Simulation summary

Q: What does PET-OMat-S (machine-learned potential) give for Ti2NbC2 (C2/c)?
A: The cell volume per atom is 12.7 Å³/atom.

Task: estimate the DFT (LDA) result for ordered In0.5Al0.5P0.5Sb0.5 (Pmc2_1).
Answer: cell volume per atom 26.3 Å³/atom

Task: estimate the DFT-PBEsol result for ilmenite-type ZnGeO3 (R-3).
Answer: cell volume per atom 9.9 Å³/atom

Task: estimate the DFT (LDA) result for Y3GaN (Pm-3m).
Answer: cell volume per atom 20.1 Å³/atom

Q: What does HSE06+D3(BJ) give for Ca2PbBr6 (C2/m) (+2.4% biaxial strain in the (001) plane)?
A: The cell volume per atom is 33.2 Å³/atom.

Task: estimate the vdW-DF2 result for Nb2Mo2CN2 (Imm2).
Answer: cell volume per atom 12.4 Å³/atom

Q: What does PET-OMAD-S (machine-learned potential) give for In2SnPb (I-4m2) (+2% uniaxial strain along [010]) (remark: doubtful: it relaxed to a cell whose proportions differ from the given one's by over 8%)?
A: The cell volume per atom is 27.2 Å³/atom.

Task: estimate the DFT-HSE06 result for cadmium chloride (CdCl2) (P4_2/mnm).
Answer: cell volume per atom 25.9 Å³/atom
Experimentally, CdCl2 (R-3m) has a volume of 24.94 Å³/atom (diffraction).

Q: What does r2SCAN+D3(BJ) give for Fr2Cu2TiTe4 (C222)?
A: The cell volume per atom is 32.9 Å³/atom.

Q: What does MS1 give for Y5Mg (P-6m2)?
A: The cell volume per atom is 32.7 Å³/atom.

Task: estimate the DFT-HSE06 result for RbF2 (I4/mmm) (+1% uniaxial strain along [100]).
Answer: cell volume per atom 19.7 Å³/atom

Task: estimate the r2SCAN+SOC result for rock-salt hafnium nitride (+1.6% uniaxial strain along [111]).
Answer: cell volume per atom 11.6 Å³/atom
In the lab, unstrained HfN (Fm-3m) shows a volume of 11.53 Å³/atom (diffraction).

Q: What does r2SCAN+rVV10 give for ZrCuGe2 (P4/nmm)?
A: The cell volume per atom is 16.3 Å³/atom.

Q: What does DFT-PBEsol give for tetragonal silver gallium sulfide (-3% biaxial strain in the (110) plane)?
A: The cell volume per atom is 20.3 Å³/atom.
In experiments on unstrained AgGaS2 (I-42d), the volume is 21.30 Å³/atom (diffraction).

Q: What does GFN1-xTB (tight binding) give for Ga4BAs5 (R3m) (-0.5% uniaxial strain along [11-20])?
A: The cell volume per atom is 21.7 Å³/atom.

Q: What does DFT (LDA) give for MgZr3C (Pm-3m)?
A: The cell volume per atom is 18.5 Å³/atom.

Task: estimate the r2SCAN+rVV10 result for ordered Ir2Ge0.5Si0.5 (P4mm).
Answer: cell volume per atom 14.6 Å³/atom

Task: estimate the vdW-DF-cx result for sulfuryl chloride (SO2Cl2) (Fdd2) (at 4 GPa).
Answer: cell volume per atom 17.1 Å³/atom

Q: What does DFT-PBEsol give for Ni5PtCo2 (I4/mmm)?
A: The cell volume per atom is 11.1 Å³/atom.

Q: What does DFT-r2SCAN give for LaBiO3 (R-3)?
A: The cell volume per atom is 17.3 Å³/atom.

Q: What does DFT-PBEsol give for BeZnSe2 (P3m1) (-3% uniaxial strain along [0001])?
A: The cell volume per atom is 19.3 Å³/atom.

Task: estimate the DFT-r2SCAN result for Mg3Zn3S2Te3Se (Cm) (-1% uniaxial strain along [010]).
Answer: cell volume per atom 26.3 Å³/atom

Q: What does PET-OMAD-S+D3(BJ) (machine-learned potential) give for ordered AuSeBr0.75Cl0.25 (P1)?
A: The cell volume per atom is 24.6 Å³/atom.

Q: What does DFT-HSE06 give for ordered HfGa0.5Al1.5 (R-3m)?
A: The cell volume per atom is 17.0 Å³/atom.